Q: What does PET-OMat-S (machine-learned potential) give for hexagonal Zr₆CrSb₂ [P6̄2m]?
A: The bulk modulus is 103 GPa.

Q: What does DFT (PBEsol) give for TaRu8 [I4/mmm] (-0.5% uniaxial strain along [001])?
A: The density of states within about 0.2 eV of the Fermi level is 1.104 states/eV per atom, the energy relative to the unstrained cell is 0.343 meV/atom and the uniaxial stress, positive in tension is -1.589 GPa.

Q: What does DFT (PBEsol) give for BaCuTeF [P4/nmm] (on the lattice of BaCuSeF)?
A: The mean electron effective mass is 0.34 m_e.

Q: What does r2SCAN meta-GGA give for ScIn5B2N8 [P3m1]?
A: The mean electron effective mass is 0.12 m_e.

Q: What does DFT-LDA give for tetragonal PbSnO₃ [P4mm]?
A: The volume is 13.7 Å³/atom.
In experiments on PbSnO3 (Fd-3m), the volume is 15.39 Å³/atom (diffraction).

Task: estimate the DFT (PBEsol) result for Ni2AuZn [I4/mmm].
Answer: mean Fermi velocity 2.954 10⁵ m/s

Task: estimate the r2SCAN meta-GGA result for tetragonal AuPbSeF [P4/nmm].
Answer: formation energy -1.04 eV/atom

Q: What does PET-OMat-S (machine-learned potential) give for Ti3NbZn8 [P3m1]?
A: The formation energy is -0.18 eV/atom.

Q: What does r2SCAN+D3(BJ) give for orpiment (As₂S₃) (-3.6% uniaxial strain along [001], other dimensions held)?
A: The mean distance to the nearest neighbour is 2.256 Å, the shortest distance from S to its first shell of neighbours is 2.247 Å and the longest distance from S to its first shell of neighbours is 2.283 Å.

Task: estimate the DFT (PBEsol) result for TiO2 [P63/mmc] (at 4 GPa).
Answer: change in volume -3.797 %

Q: What does r2SCAN meta-GGA give for monoclinic Tl₄C₂Te₅Se [C2]?
A: The density is 6.705 g/cm³, the mean distance to the nearest neighbour is 2.464 Å, the lattice constant a is 11.76 Å, the lattice constant b is 7.249 Å, the lattice constant c is 9.973 Å and the β of the conventional cell is 114.8 °.

Task: estimate the HISS result for orthorhombic CaCuO₂ [Cmmm] (+1.5% biaxial strain in the (010) plane) (remark: doubtful).
Answer: calculated band gap 0.20 eV
When unstrained CaCuO2 (P4/mmm) is measured, the band gap is 1.5 eV.